Calculated properties

InAlTe2 (R3m)
functional: r²SCAN+rVV10
shear modulus of elasticity: 15 GPa
E-modulus: 38 GPa

silver tantalate (R-3c)
functional: Meep, on r²SCAN+rVV10 with the gap of HSE06
polarization extinction ratio (PER) of the wire grid at 193 nm: 38.8 dB
193 nm transmittance as a wire-grid polarizer: 25 %

magnesium aluminum oxide Mg3Al13O2 (P-3m1)
functional: r2SCAN
net magnetization: 0.00 Bohr magnetons per atom

BiSbS3 (Pnma)
functional: full matrix elements in PBEsol, on HSE06's bands
μe from full e–ph matrix elements: 69 cm2/V·s

radium scandium oxide RaSc2O4 (C2/c)
functional: r2SCAN
ΔHf: -3.54 eV atom⁻¹

RhBO3 (P6322)
functional: HSE06
computed bandgap: 3.00 eV

lutetium chromium oxide Lu2CrO6 (P4_2/nnm), temperature: 300
functional: r2SCAN
κL,c(300 K) from DFT (r2SCAN) + phonon BTE: 2.23 W/(m K)

intermetallic LiCaZn3Al4 (P4/mmm)
functional: PBEsol
volumetric mass density: 3.81 g/cm^3
signed distance to the hull of all other phases (positive above): 21 meV atom⁻¹
DOS at EF: 0.32 per eV per atom

tantalum chromium silicide Ta4CrSi3 (I4/mcm)
functional: r2SCAN
net magnetization: 0.00 Bohr magnetons per atom

C15 ZrFe2
functional: r2SCAN
cell volume per atom: 14.9 Å³ per atom
measured: volume 14.83 Å³/atom (diffraction)

lead phosphide PbP (Pmma), (0 0 1) slab
functional: r2SCAN
surface energy γ: 0.24 J/m^2

Na4B5C5 (C2/m)
functional: r2SCAN
net magnetization: 0.00 Bohr magnetons per atom

scandium germanide ScGe3 (Pm-3m), (2 2 1) slab
functional: r2SCAN
surface energy γ: 0.45 J/m^2

SiS2F12 (Pnnm)
functional: r²SCAN+rVV10
cell volume per atom: 13.1 Å³ per atom

iron gallium nitride Fe2Ga3N5 (Imm2)
functional: HSE06
computed bandgap: 2.42 eV

HfTaSi (Fmmm)
functional: r2SCAN
volumetric mass density: 12.58 g/cm^3
signed distance to the hull of all other phases (positive above): 46 meV atom⁻¹
cohesive energy (E_coh): 7.03 eV atom⁻¹
DOS at EF: 0.50 per eV per atom

titanium manganese iron silicide Ti7MnFe16Si8 (I4mm), (1 1 0) slab
functional: r2SCAN
surface energy γ: 2.49 J/m^2

scandium dioxide (Immm)
functional: r2SCAN
bulk modulus K: 140 GPa

Rb4LiSn8TeBr19 (P1)
functional: HSEsol
cell volume per atom: 31.9 Å³ per atom

pyrochlore Sm2Pt2O7
functional: HSE06
volumetric mass density: 9.79 g/cm^3
signed distance to the hull of all other phases (positive above): -113 meV atom⁻¹

Li5SbO5 (C2/m)
functional: DD-r²SCANH with spin-orbit coupling
DD-r2SCANH minimum direct gap minus fundamental gap: 0.39 eV

indium niobium oxide InNbO3 (R-3)
functional: r²SCAN+rVV10
cell volume per atom: 16.8 Å³ per atom

Cs2Ge2Te5 (C2/c)
functional: r²SCAN+rVV10
shear modulus of elasticity: 5 GPa
E-modulus: 13 GPa

ZnSi2Se (R3m), temperature: 300, grain: 20
functional: Boltzmann equation in PET-MAD, on a structure that the potential relaxed and DFT didn't
average phonon thermal conductivity at 300 K from Boltzmann transport with an ML potential: 17.40 W/(m K)
lattice contribution to the thermal conductivity at 300 K, maximum over all directions (Boltzmann transport, machine-learnt potential): 21.13 W/(m K)
Boltzmann-transport lattice thermal conductivity κl along the poorest-conducting direction at 300 K from a machine-learned force field: 9.95 W/(m K)
κL anisotropy (max/min) at 300 K from the phonon BTE with an ML potential: 2.12
isotopically pure mean κL at 300 K (MLIP, BTE): 18.47 W/(m K)
mean frequency-normalised phonon linewidth at 300 K from MLIP-based Boltzmann transport: 0.88 %